First-principles data

## LiSbTe2 in P4mm
HSE results
length of lattice vector a: 4.263 Å
cell parameter along the c axis: 6.386 Å
density ρ: 5.494 g/cm3
average nearest-neighbor distance: 2.846 Å

## In2GaAsSb2 in P-4m2, at 8 GPa
r²SCAN results
length of lattice vector a: 4.256 Å
cell parameter along the c axis: 18.10 Å
density ρ: 6.257 g/cm3
average nearest-neighbor distance: 2.575 Å
minimum distance from Ga to its nearest neighbors: 2.562 Å
longest Ga–neighbour distance in the first coordination sphere: 2.570 Å

## HIrSSe in R3m
HSE results
length of lattice vector a: 3.691 Å
cell parameter along the c axis: 18.88 Å
density ρ: 6.807 g/cm3
average nearest-neighbor distance: 1.895 Å

## CaRuZn in Imma
r²SCAN results
length of lattice vector a: 5.154 Å
lattice parameter b: 5.453 Å
cell parameter along the c axis: 7.674 Å
density ρ: 6.360 g/cm3
average nearest-neighbor distance: 2.770 Å

## WC-type RuB, +3.6% biaxial strain in the (11-20) plane
r²SCAN results
length of lattice vector a: 2.921 Å
cell parameter along the c axis: 2.947 Å
density ρ: 8.779 g/cm3
average nearest-neighbor distance: 2.210 Å
minimum distance from Ru to its nearest neighbors: 2.210 Å
longest Ru–neighbour distance in the first coordination sphere: 2.247 Å
expt.: unstrained RuB (WC type, P-6m2): a = 2.852, c = 2.855 Å

## TaNbAsP in Pc, +1.5% biaxial strain in the (010) plane
r²SCAN results
length of lattice vector a: 4.874 Å
lattice parameter b: 4.764 Å
cell parameter along the c axis: 6.357 Å
density ρ: 9.246 g/cm3
average nearest-neighbor distance: 2.566 Å
minimum distance from P to its nearest neighbors: 2.556 Å

## 9R-BaRuO3 in R-3m, -2.4% uniaxial strain along [11-20]
r²SCAN results
length of lattice vector a: 5.757 Å
cell parameter along the c axis: 21.65 Å
density ρ: 7.007 g/cm3
average nearest-neighbor distance: 2.149 Å
minimum distance from Ru to its nearest neighbors: 1.961 Å
longest Ru–neighbour distance in the first coordination sphere: 2.008 Å
expt.: unstrained BaRuO3 (9R, R-3m): a = 5.75, c = 21.6 Å (ceramic)

## C40 CrSi2 in P6222, +1.5% uniaxial strain along [11-20]
HSE results
length of lattice vector a: 4.362 Å
cell parameter along the c axis: 6.259 Å
density ρ: 5.182 g/cm3
average nearest-neighbor distance: 2.435 Å
minimum distance from Si to its nearest neighbors: 2.430 Å
longest Si–neighbour distance in the first coordination sphere: 2.546 Å
expt.: unstrained CrSi2 (P6222): density = 4.95 g/cm³ (300 K, bulk sample); unstrained CrSi2 (hexagonal, P6222): a = 4.428, c = 6.363 Å

## GaAl3N4 in P3m1, -1.2% uniaxial strain along [0001]
r²SCAN results
length of lattice vector a: 3.133 Å
cell parameter along the c axis: 9.953 Å
density ρ: 4.058 g/cm3
average nearest-neighbor distance: 1.891 Å
minimum distance from Ga to its nearest neighbors: 1.921 Å
longest Ga–neighbour distance in the first coordination sphere: 1.960 Å

## Mg4GaSn in P4/mmm
r²SCAN results
length of lattice vector a: 4.652 Å
cell parameter along the c axis: 6.646 Å
density ρ: 3.298 g/cm3
average nearest-neighbor distance: 2.825 Å

## ZrHf2SSe5 in P3m1, at 1 GPa
r2SCAN+rVV10 results
length of lattice vector a: 3.728 Å
cell parameter along the c axis: 18.07 Å
density ρ: 6.683 g/cm3
average nearest-neighbor distance: 2.641 Å
minimum distance from Hf to its nearest neighbors: 2.660 Å
longest Hf–neighbour distance in the first coordination sphere: 2.660 Å

## V4GaGe in P4/mmm, +1% biaxial strain in the (001) plane
r²SCAN results
length of lattice vector a: 3.184 Å
cell parameter along the c axis: 8.137 Å
density ρ: 6.966 g/cm3
average nearest-neighbor distance: 2.597 Å
minimum distance from V to its nearest neighbors: 2.571 Å
longest V–neighbour distance in the first coordination sphere: 3.184 Å

## ZrNbV4 in F-43m, +1% uniaxial strain along [111]
r²SCAN results
length of lattice vector a: 7.226 Å
density ρ: 6.830 g/cm3
average nearest-neighbor distance: 2.689 Å
minimum distance from V to its nearest neighbors: 2.535 Å
longest V–neighbour distance in the first coordination sphere: 2.572 Å
average strain perpendicular to the loading direction: -0.500 %

## AlB5N6 in P3m1, at 10 GPa
r²SCAN results
length of lattice vector a: 2.619 Å
cell parameter along the c axis: 13.04 Å
density ρ: 3.540 g/cm3
average nearest-neighbor distance: 1.563 Å
minimum distance from B to its nearest neighbors: 1.517 Å
longest B–neighbour distance in the first coordination sphere: 1.602 Å

## PbSnSSe in R3m, at 2 GPa
r²SCAN results
length of lattice vector a: 4.193 Å
cell parameter along the c axis: 41.09 Å
density ρ: 6.959 g/cm3
average nearest-neighbor distance: 2.938 Å
minimum distance from Pb to its nearest neighbors: 2.939 Å
longest Pb–neighbour distance in the first coordination sphere: 3.025 Å

## Ce2N2Se in P-3m1, -2% biaxial strain in the (0001) plane
HSE results
length of lattice vector a: 3.822 Å
cell parameter along the c axis: 7.024 Å
density ρ: 7.234 g/cm3
average nearest-neighbor distance: 2.426 Å
minimum distance from N to its nearest neighbors: 2.273 Å
longest N–neighbour distance in the first coordination sphere: 2.297 Å
expt.: unstrained Ce2N2Se (P-3m1): c = 7.048 Å (single crystal, single-crystal X-ray diffraction)

## NbAs2 in C2/m, -3% biaxial strain in the (100) plane
r²SCAN results
length of lattice vector a: 9.408 Å
lattice parameter b: 3.316 Å
cell parameter along the c axis: 7.604 Å
density ρ: 7.705 g/cm3
average nearest-neighbor distance: 2.587 Å
minimum distance from As to its nearest neighbors: 2.443 Å
expt.: NbAs2 (C2/m): a = 9.402, b = 3.395, c = 7.821 Å (powder X-ray diffraction, on the paper's own axes); unstrained NbAs2 (monoclinic, C2/m): density = 7.41 g/cm³

## TaNi5 in F-43m
r²SCAN results
length of lattice vector a: 6.517 Å
density ρ: 11.38 g/cm3
average nearest-neighbor distance: 2.429 Å
minimum distance from Ta to its nearest neighbors: 2.703 Å
longest Ta–neighbour distance in the first coordination sphere: 2.822 Å

## Na2Pd3O4 in Immm, +1% uniaxial strain along [001]
HSE results
length of lattice vector a: 3.038 Å
lattice parameter b: 5.438 Å
cell parameter along the c axis: 13.41 Å
density ρ: 6.437 g/cm3
average nearest-neighbor distance: 2.102 Å
minimum distance from Na to its nearest neighbors: 2.353 Å
expt.: unstrained Na2Pd3O4 (orthorhombic, Immm): density = 6.5 g/cm³ (X-ray density, X-ray diffraction)

## Sr4ZnCdBi4 in Cm, +1.2% biaxial strain in the (001) plane
r²SCAN results
length of lattice vector a: 18.27 Å
lattice parameter b: 4.888 Å
cell parameter along the c axis: 7.885 Å
density ρ: 6.436 g/cm3
average nearest-neighbor distance: 3.110 Å
minimum distance from Cd to its nearest neighbors: 2.956 Å

## orthorhombic SiS2, +3% uniaxial strain along [100]
HSE06+D3 results
length of lattice vector a: 5.732 Å
lattice parameter b: 9.992 Å
cell parameter along the c axis: 5.536 Å
density ρ: 1.932 g/cm3
average nearest-neighbor distance: 2.126 Å
minimum distance from Si to its nearest neighbors: 2.126 Å
expt.: SiS2 (Ibam): a = 5.564 Å (structure determination, on the paper's own axes); unstrained SiS2 (orthorhombic, Ibam): density = 2.04 g/cm³

## LuCuO2 in P63/mmc
r²SCAN results
length of lattice vector a: 3.427 Å
cell parameter along the c axis: 11.38 Å
density ρ: 7.762 g/cm3
average nearest-neighbor distance: 1.919 Å

## AlBN2 in Pc, +1.5% uniaxial strain along [001]
r2SCAN+rVV10 results
length of lattice vector a: 3.115 Å
lattice parameter b: 5.544 Å
cell parameter along the c axis: 4.820 Å
density ρ: 3.037 g/cm3
average nearest-neighbor distance: 1.571 Å
minimum distance from Al to its nearest neighbors: 1.840 Å

## Cd2Zn3S4Se in R3m
r²SCAN results
length of lattice vector a: 3.972 Å
cell parameter along the c axis: 49.26 Å
density ρ: 4.649 g/cm3
average nearest-neighbor distance: 2.393 Å

## Ga4AlBN6 in R3
HSE results
length of lattice vector a: 5.313 Å
cell parameter along the c axis: 14.93 Å
density ρ: 5.472 g/cm3
average nearest-neighbor distance: 1.778 Å
minimum distance from Ga to its nearest neighbors: 1.876 Å
longest Ga–neighbour distance in the first coordination sphere: 1.985 Å

## BaMg2Cu2 in I4/mmm, -1.5% uniaxial strain along [001]
r²SCAN results
length of lattice vector a: 4.426 Å
cell parameter along the c axis: 12.00 Å
density ρ: 4.423 g/cm3
average nearest-neighbor distance: 2.831 Å
minimum distance from Ba to its nearest neighbors: 3.387 Å
longest Ba–neighbour distance in the first coordination sphere: 3.728 Å

## BaZnBO3F in P-6
r²SCAN results
length of lattice vector a: 5.062 Å
cell parameter along the c axis: 4.294 Å
density ρ: 4.890 g/cm3
average nearest-neighbor distance: 1.770 Å
expt.: a = 5.066, c = 4.28 Å (diffraction)

## CsKMg2As2 in P4mm
HSE results
length of lattice vector a: 4.588 Å
cell parameter along the c axis: 8.481 Å
density ρ: 3.445 g/cm3
average nearest-neighbor distance: 2.998 Å
mean As–neighbor distance (4 nearest neighbors): 2.726 Å

## Ga5Al2SbAs6 in R3m, +1% uniaxial strain along [11-20]
GGA-PBEsol results
length of lattice vector a: 4.052 Å
cell parameter along the c axis: 69.38 Å
density ρ: 4.884 g/cm3
average nearest-neighbor distance: 2.464 Å
minimum distance from Sb to its nearest neighbors: 2.559 Å
longest Sb–neighbour distance in the first coordination sphere: 2.638 Å

## N2S3O2 in C2/c, at 8 GPa
r2SCAN+D3(BJ) results
length of lattice vector a: 15.28 Å
lattice parameter b: 4.186 Å
cell parameter along the c axis: 5.737 Å
density ρ: 2.859 g/cm3
average nearest-neighbor distance: 1.512 Å
minimum distance from S to its nearest neighbors: 1.472 Å
expt.: N2S3O2 (C2/c): a = 16.329, b = 4.518 Å (X-ray structure determination, on the paper's own axes)

## FeIr3 in P4/mmm, +1.2% biaxial strain in the (110) plane
GGA-PBEsol results
length of lattice vector a: 3.781 Å
cell parameter along the c axis: 3.808 Å
density ρ: 19.30 g/cm3
average nearest-neighbor distance: 2.649 Å
minimum distance from Fe to its nearest neighbors: 2.649 Å
longest Fe–neighbour distance in the first coordination sphere: 2.697 Å
expt.: unstrained FeIr3 (chengdeite, Pm-3m): density = 19.3 g/cm³ (X-ray density)

## In2Se in P-3m1, -0.5% biaxial strain in the (11-20) plane
r²SCAN results
length of lattice vector a: 4.122 Å
cell parameter along the c axis: 5.525 Å
density ρ: 6.276 g/cm3
average nearest-neighbor distance: 2.931 Å
minimum distance from In to its nearest neighbors: 2.931 Å
longest In–neighbour distance in the first coordination sphere: 3.167 Å
expt.: unstrained In2Se (phase not stated): density = 6.17 g/cm³